Calculated properties

compound	symmetry	system	theory	remark	result	lab value
Co2Ge	Pnma	(100) surface, 9.9 Å film	r2SCAN+rVV10	-	net magnetic moment μ 1.0 Bohr magnetons per atom	-
SrCaRu<sub>2</sub>Ge<sub>2</sub>	P4mm, #99	neutral calcium vacancy, 24-atom cell, from the pure elements	optB88-vdW	doubtful: it includes the strain energy of another functional's geometry	defect formation enthalpy ΔH<sub>f</sub> 2.7 eV	-
RhPt<sub>3</sub>In	Cmcm, #63	(001) facet, 3.9 Å film	r2SCAN+D3(BJ)-ATM	-	surface energy 2.1 J m-2	-
YNi<sub>2</sub>Al<sub>3</sub>	P6/mmm, #191	neutral yttrium vacancy (18-fold site), 36-atom cell, from the pure elements	optB88-vdW	doubtful: it includes the strain energy of another functional's geometry	defect formation enthalpy ΔH<sub>f</sub> 3.8 eV	-
MoNiP	Pnma	(001) surface, 10.4 Å film	DFT-r2SCAN	-	computed E<sub>gap</sub> 0.0 eV	bulk MoNiP (Fe2P type, P-62m): band gap 0 eV (a metal, no gap)
CdHg<sub>5</sub>Te<sub>6</sub>	P3m1, #156	neutral mercury vacancy (site 1 of 5), 36-atom cell, from the pure elements	r2SCAN+D3(BJ)-ATM+SOC	doubtful: it includes the strain energy of another functional's geometry	defect formation enthalpy ΔH<sub>f</sub> 1.6 eV	-
LaAuBi<sub>2</sub>	P4/nmm, #129	-	DFT-PBEsol	-	electronic density of states near the Fermi level (within about 0.4 eV) 0.427 states/eV per atom	-
LuAlH<sub>4</sub>F<sub>2</sub>	I4/mmm, #139	-	DFT-HSE06	-	computed E<sub>gap</sub> 3.9 eV	-
Sc2Ir3Ga	P-3m1	-	DFT-PBEsol	-	mean atomic volume 15 Å³/atom	-
LaO<sub>2</sub>	Immm, #71	lanthanum-site gadolinium, 1 in 10	DFT-r2SCAN	-	net μ<sub>spin</sub> per cell 7 Bohr magnetons; maximum spin magnetic moment on a single atom 6.918 Bohr magnetons	-
ordered HfS<sub>1.2</sub>Se<sub>0.8</sub>	C2/m, #12	two-dimensional crystal, 1 layer	HSE06+D3(BJ)	-	computed E<sub>gap</sub> 1.7 eV	bulk HfS1.2Se0.8 (alloy, CdI2-type layered hexagonal, P-3m1): band gap 1.66 eV (300 K, optical absorption)
AlB<sub>2</sub>As<sub>3</sub>	I-4m2, #119	(100) facet, 3.5 Å film	HSE12s	-	computed direct gap E<sub>g</sub>,dir 1.813 eV	-
HfSnS<sub>2</sub>Te<sub>2</sub>	P3m1, #156	neutral tin vacancy (next to 6 S), 36-atom cell	HSE06+D3(BJ)	-	electronic density of states near the Fermi level (within about 0.4 eV) 0.474 states/eV per atom	-
CrNi<sub>14</sub>Ga	P4/mmm, #123	-	GAM	-	electronic density of states near the Fermi level (within about 0.4 eV) 1.394 states/eV per atom; spin polarization near the Fermi level -46.56 %; maximum spin magnetic moment on a single atom 2.608 Bohr magnetons	-
Tl2PdCl3Br	Amm2	Zn substituting for Tl, 1 in 8	r2SCAN+rVV10	-	computed width of the largest electronic gap close to E<sub>F</sub> 0.947 eV; computed HOMO-LUMO gap 0.000 eV	-
Ru2Ir2Co	R3m	(11-20) surface, 6.7 Å film	DFT-PBEsol	-	⟨d<sub>NN</sub>⟩ 2.501 Å; separation of the film's two opposite outermost atomic planes 5.122 Å; separation of the closest pair of atoms 2.377 Å	-